Computed values

compound; space group; case; experiment; theory; remark; result
Ir7Mn; I4/mmm; neutral vacancy on the Ir sublattice (site 3 of 3), iridium-rich, 32 atoms/cell; -; PET-OMat-S (machine-learned potential); -; energy of formation 1.99 eV
Zr3SiO; Cmcm; Pb substituting for Zr (site 2 of 2), 16.7% Pb; -; hybrid DFT (HSE06); -; mean density of states in a window of roughly ±0.4 eV centred on E_F 0.409 states/eV per atom
Bi2Sn4P (10-11); R-3m; 11.0 Å slab; -; hybrid DFT (HSE06); -; mean density of states in a window of roughly ±0.2 eV centred on E_F 0.371 states/eV per atom
In3Se4; -; 2D form; -; DFT-PBEsol; -; mean density of states in a window of roughly ±0.4 eV centred on E_F 0.178 states/eV per atom
Ir2NbTiY (100); I-4m2; 8.6 Å slab; -; hybrid DFT (HSE06); -; theoretical VBM–CBM gap 0.00 eV
ZnLi3Ru2Zr6; I4mm; -; -; PET-OMAD-S (machine-learned potential); -; "S-wave velocity of the polycrystalline material 2.287 km s⁻¹; Debye temperature from elastic constants 293.5 K"
ordered In0.8Al0.2N (010); Cm; 6.9 Å slab; -; r²SCAN+D3(BJ); -; conduction band minimum below the vacuum level 4.47 eV
FeSi2; P4/mmm; (001) surface, 10.2 Å film; bulk FeSi2 (beta (orthorhombic), Cmce): band gap = 0.81 eV (single crystal, 4 K, optical transmission); hybrid DFT (HSE06); -; theoretical VBM–CBM gap 0.00 eV
Mg2Zn3S2O3; P1; -; -; DFT-PBEsol; -; "average ε_∞ 4.885; long-wavelength index of refraction (isotropic average) 2.210"
WTaSe4; Pmma; 2D form, number of layers: 1; -; HISS; -; theoretical VBM–CBM gap 0.00 eV
scheelite NbLaO4; -; La-site Ce, Ce doping level: 10%; -; DFT-PBEsol; -; "net spin magnetisation per cell 1 Bohr magnetons; largest on-site spin moment 0.893 Bohr magnetons"
Al5Ni3PtIr; P4mm; -; -; hybrid DFT (HSE06); -; mean density of states in a window of roughly ±0.2 eV centred on E_F 0.272 states/eV per atom
Ni4Fe3Mn3 (110); P4/mmm; 3.5 Å slab; -; DFT (r2SCAN); -; magnetic moment 2.39 μB/atom
V2FeAg2KO8; P-3; -; ordered moment = 3 μB (for Fe, 1.5 K, neutron powder diffraction); r²SCAN+rVV10; not the ground state; largest on-site spin moment 4.048 Bohr magnetons
In5AlN2As4; P3m1; neutral N vacancy (4-fold site), 36-atom cell, from the pure elements; -; PET-OMAD-S (machine-learned potential); -; energy of formation -0.32 eV
Ga5IrZr; P4/mmm; Ga-site Li (12-fold site), sublattice concentration 1/20; -; optB88-vdW; doubtful: it includes the strain energy of another functional's geometry; substitution energy -0.56 eV
Nb2Ta (001); I4/mmm; 19.7 Å slab; -; hybrid DFT (HSE06); -; mean density of states in a window of roughly ±0.2 eV centred on E_F 0.969 states/eV per atom
AlIn2PSb2; P3m1; In-site Hg (site 3 of 4), sublattice concentration 1/16; -; hybrid DFT (HSE06); -; theoretical energy gap between occupied and unoccupied states 0.000 eV
Ga3PtRu2; P4/mmm; Ru-site Mn, sublattice concentration 1/8; -; DFT (r2SCAN); -; substitution energy 0.27 eV
TiS2; I4/m; neutral S on the Ti site, titanium-rich, 36 atoms/cell; -; DFT (r2SCAN); -; energy of formation 8.14 eV
ordered VSnS2.5Se1.5; Pm; -; -; rVV10; -; "mean density of states in a window of roughly ±0.4 eV centred on E_F 0.543 states/eV per atom; spin polarization near the Fermi level 43.93 %; largest on-site spin moment 0.878 Bohr magnetons"
ordered In0.25Ga0.75As0.5Sb0.5; Cmm2; -; -; DFT (r2SCAN); -; formation energy -0.29 eV/atom
K4H3F; I4/mmm; neutral vacancy on the K sublattice (next to 2 F and 4 H), 32-atom supercell; -; DFT (r2SCAN); doubtful; net spin magnetisation per cell 0.999 Bohr magnetons
Al2Cu2Ni; -; (0001)-oriented slab, about 10 Å thick, orientation given in the ordered crystal's axes, with indium in place of the outermost aluminum; -; DFT (r2SCAN); -; mean density of states in a window of roughly ±0.2 eV centred on E_F 0.598 states/eV per atom